First-principles data

ZnSiN₂ (space group No. 160) (+0.8% biaxial strain in the (0001) plane) was studied in PBE+D3(BJ), where its lattice constant a equals 3.084 Å, its lattice constant c equals 15.50 Å, its density equals 4.740 g/cm³, its mean distance to the nearest neighbour equals 1.785 Å, its shortest distance from N to its first shell of neighbours equals 1.653 Å and its longest distance from N to its first shell of neighbours equals 2.103 Å.
Zr₃TiO₈ (space group No. 121) was studied in MACE-MPA-0+D3(BJ) (machine-learned potential), where its volume equals 11.3 Å³ per atom.
Within DFT (r2SCAN), TiRuAl₂ (space group No. 225) (at 4.5 GPa) (remark: doubtful) is found to have a largest spin moment on one atom of 0.514 μB.
A free-standing 2D crystal of PtPdSe₂S₂ (+1.5% uniaxial strain along a shortest lattice vector, other dimensions held) was studied in PBEsol+SOC (remark: doubtful), where its ionization potential equals 5.70 eV.
Within DFT (PBEsol), Na4SeSO8 (space group F222) (-3.6% uniaxial strain along [100], other dimensions held) (remark: doubtful) is found to have a hole mass (harmonic mean over directions) of 4.350 m_e.
Within DFT (PBEsol), LaSiGeTaO₈ (space group No. 119) (+1.5% biaxial strain in the (100) plane) is found to have a lattice constant c of 6.224 Å, a density of 6.018 g/cm³, a mean distance to the nearest neighbour of 1.810 Å, a shortest distance from O to its first shell of neighbours of 1.678 Å, a longest distance from O to its first shell of neighbours of 1.780 Å and a strain normal to the (100) plane of -0.828 %.
Within DFT (PBEsol), In₃GaTe₄ (space group No. 97) (-1.5% biaxial strain in the (110) plane) is found to have a volume of 28.8 Å³ per atom.
Experiment gives unstrained ScPb2NbO6 (alloy, Pm-3m) a band gap of 3.2 eV (optical absorption edge). ScPb₂NbO₆ (space group No. 123) (on the lattice of LuPb2NbO6) was studied in hybrid DFT (HSE06), where its calculated band gap equals 2.51 eV.
Within DFT (PBEsol), Cu2AlSe2 (space group I4/mmm) (on the lattice of Cu2TlSe2) is found to have a mean distance to the nearest neighbour of 2.644 Å and a mean distance from the Al site to its 8 nearest neighbours of 3.294 Å.
Experiment gives unstrained SrSi2 (I41/amd) a volume of 22.63 Å³/atom (diffraction). Within CHGNet 0.3.0 (machine-learned potential), alpha-ThSi2-type SrSi₂ (+2.4% uniaxial strain along [001]) is found to have a volume of 23.3 Å³ per atom.
Mg₅S₄Se (space group No. 139) was studied in SevenNet-0 (machine-learned potential), where its lowest optical phonon at the zone centre (negative if imaginary) equals 73.70 cm⁻¹.
Within rigid-ion Morse (force field), SnGeSi₂O₈ (space group No. 5) (remark: without LO-TO splitting) is found to have a top optical phonon of 1069 cm⁻¹.
V₆As₅P (space group No. 189) (at 1.5 GPa) was studied in DFT (PBEsol), where its density of states within about 0.4 eV of the Fermi level equals 0.685 states/eV per atom.
In experiments on KNbO3 (perovskite, Amm2), the static permittivity is 700 (298 K). rhombohedral perovskite KNbO₃ was studied in DFT (PBEsol), where its static permittivity equals 44.8.
Within DFT (PBEsol), GaScAl2O6 (space group Imm2) is found to have a lowest optical phonon at the zone centre (negative if imaginary) of 56.50 cm⁻¹, a mean electronic relative permittivity of 4.280 and a long-wavelength refractive index (mean over directions) of 2.069.
Na₄BrCl₃ (space group No. 221) (+1.5% biaxial strain in the (001) plane) was studied in r2SCAN+D3(BJ), where its calculated band gap equals 5.70 eV.